Task: estimate the GW (G₀W₀@PBE) result for rutile magnesium fluoride in P4₂/mnm, tetragonal (+2% biaxial strain in the (001) plane).
Answer: calculated E_gap 10.99 eV
Experiment gives unstrained MgF2 (P42/mnm) a band gap of 12.4 eV (reflectance).

Q: What does HSE06@PBE give for SnSiC₂ in P-4m2, tetragonal (+1% biaxial strain in the (100) plane, other dimensions held)?
A: The calculated E_gap is 1.82 eV.

Q: What does LDA give for strontium hydride (SrH₂) in Pnma, orthorhombic (on the lattice of CaH2)?
A: The calculated E_gap is 2.54 eV.

Q: What does optB88-vdW give for Sn₅S₇Se₃ in P3m1, trigonal?
A: The calculated E_gap is 0.55 eV.
Measurements on Sn5S7Se3 (alloy, P-3m1) find a band gap of 1.8 eV (indirect absorption edge at 5-300 K).

Task: estimate the HSE06@PBE result for CsRb3Se6 in Cm (remark: doubtful: the step to a band edge, which was taken from another method's bands, may not hold here).
Answer: calculated E_gap 1.45 eV

Task: estimate the PBEsol result for SrAl₂HfO₆ in R32, rhombohedral.
Answer: calculated E_gap 3.71 eV

Task: estimate the HSE06@PBE result for an atomically thin sheet of yttrium(III) selenide (Y₂Se₃) (on the lattice of Bi2Se3).
Answer: calculated E_gap 3.03 eV

Task: estimate the PBEsol result for hafnium germanate (HfGeO₄) in P4/mmm, tetragonal.
Answer: calculated E_gap 0.00 eV

Q: What does LDA give for PtPdGeSi in Pm, monoclinic?
A: The calculated E_gap is 0.00 eV.

Task: estimate the PBEsol result for Y5AlN6 in P31m.
Answer: calculated E_gap 1.59 eV

Q: What does HSE06 give for GeSi2O6 in C222 (at 12 GPa)?
A: The calculated E_gap is 6.72 eV.

Q: What does PBE+D3(BJ) give for MoAsBr in R3m (at 0.5 GPa)?
A: The calculated E_gap is 0.39 eV.

Q: What does PBEsol give for hexagonal cadmium telluride (at 2 GPa)?
A: The calculated E_gap is 0.79 eV.
Experimentally, CdTe (P63mc) has a band gap of 1.47 eV (film, UV-Vis absorption).

Q: What does PBE0@PBE give for YAlTaNbO8 in P2 (+2% uniaxial strain along [010], other dimensions held)?
A: The calculated E_gap is 5.97 eV.

Q: What does vdW-DF-cx give for RuNiAl₄ in R-3m, rhombohedral?
A: The calculated E_gap is 0.00 eV.

Task: estimate the LDA (VWN) result for β-indium monoselenide (-4.5% biaxial strain in the (0001) plane, other dimensions held).
Answer: calculated E_gap 0.76 eV
In experiments on unstrained InSe (P63/mmc), the band gap is 1.28 eV.

Q: What does BLYP give for Sc₃In₂N₅ in I4/mmm, tetragonal?
A: The calculated E_gap is 0.53 eV.

Task: estimate the PBE+U result for BaSc₂TiO₆ in R32, rhombohedral (at 5 GPa).
Answer: calculated E_gap 2.13 eV

Task: estimate the HSE06@PBE result for AlGa₃N₄ in P3m1, trigonal (-2.25% uniaxial strain along [11-20], other dimensions held).
Answer: calculated E_gap 3.71 eV
In the lab, Al0.25Ga0.75N (alloy) shows an optical gap of 4.2 eV (film, nanostructure, 10 K, approximate absorption edge, waveguide layer in GaN quantum dot heterostructure, photoluminescence excitation).

Q: What does rSCAN give for TiSi3C4 in P3m1?
A: The calculated E_gap is 1.33 eV.

Task: estimate the PBE0@PBE result for an atomically thin sheet of SnPt₂S₂Te₃Se (-2.4% uniaxial strain along a shortest lattice vector).
Answer: calculated E_gap 2.11 eV

Task: estimate the PBE result for MnFe₄Co₃ in Cmm2, orthorhombic (+1.5% biaxial strain in the (001) plane).
Answer: calculated E_gap 0.00 eV

Task: estimate the PBEsol result for W3Al in Immm.
Answer: calculated E_gap 0.00 eV

Q: What does HSEsol give for GeSc₃SbSe₇ in P3m1, trigonal?
A: The calculated E_gap is 0.92 eV.